MnCoCdSi (space group P4mm), +3.6% biaxial strain in the (100) plane
functional: PET-OMat-S (machine-learned potential)
atomic volume: 14.2 Å^3/atom

hexagonal Gd<sub>2</sub>O<sub>3</sub> (space group No. 164), (11-20) in-plane biaxial strain of +1.6%
functional: PET-OMat-S (machine-learned potential)
atomic volume: 14.7 Å^3/atom
measured: unstrained Gd2O3 (Ia-3): volume 15.70 Å³/atom (diffraction)

monoclinic ZnInGeAs<sub>3</sub> (space group No. 8), (001) in-plane biaxial strain of -3%
functional: MACE-MPA-0 (machine-learned potential)
atomic volume: 24.9 Å^3/atom

tetragonal Pt<sub>2</sub>CuZn (space group No. 139)
functional: PBEsol
atomic volume: 13.6 Å^3/atom

monoclinic NbTe<sub>2</sub>, (100) in-plane biaxial strain of -1.5%
functional: PBEsol
atomic volume: 24.7 Å^3/atom
measured: unstrained NbTe2 (C2/m): volume 26.20 Å³/atom (diffraction)

SnSi7C2 (space group Cm), -1.6% biaxial strain in the (001) plane
functional: PBEsol
atomic volume: 16.5 Å^3/atom

cubic ZrNH (space group No. 216)
functional: PBEsol
atomic volume: 10.2 Å^3/atom

monoclinic Ta<sub>2</sub>Se<sub>3</sub> (space group No. 11), (100) in-plane biaxial strain of +1.5%
functional: PBEsol
atomic volume: 19.7 Å^3/atom

orthorhombic RhIn<sub>3</sub> (space group No. 63), pressure: 4 GPa
functional: PET-MAD-S 1.6 (machine-learned potential)
atomic volume: 19.6 Å^3/atom

tetragonal InAlTe<sub>2</sub> (space group No. 140), C2/c symmetry prior to optimization
functional: r2SCAN
atomic volume: 31.3 Å^3/atom

Co3Ni5Sn4 (space group P3m1)
functional: r2SCAN
atomic volume: 13.7 Å^3/atom

rhombohedral CB<sub>4</sub>Cl<sub>6</sub>O (space group No. 160)
functional: PET-MAD-S 1.6+D3(BJ) (machine-learned potential)
atomic volume: 21.3 Å^3/atom
measured: volume 22.69 Å³/atom (292 K, diffraction)

trigonal SnSeO (space group No. 144)
functional: PET-MAD-S 1.6 (machine-learned potential)
atomic volume: 25.2 Å^3/atom

trigonal In<sub>2</sub>Al<sub>4</sub>As<sub>5</sub>Bi (space group No. 156)
functional: r2SCAN
atomic volume: 26.1 Å^3/atom

tetragonal CaSiN<sub>2</sub> (space group No. 122)
functional: HSE12
atomic volume: 11.9 Å^3/atom
measured: CaSiN2 (Pbca): volume 12.11 Å³/atom (150 K, diffraction)

monoclinic LiAuH<sub>2</sub>S<sub>2</sub> (space group No. 6), pressure: 9 GPa
functional: PBEsol
atomic volume: 12.2 Å^3/atom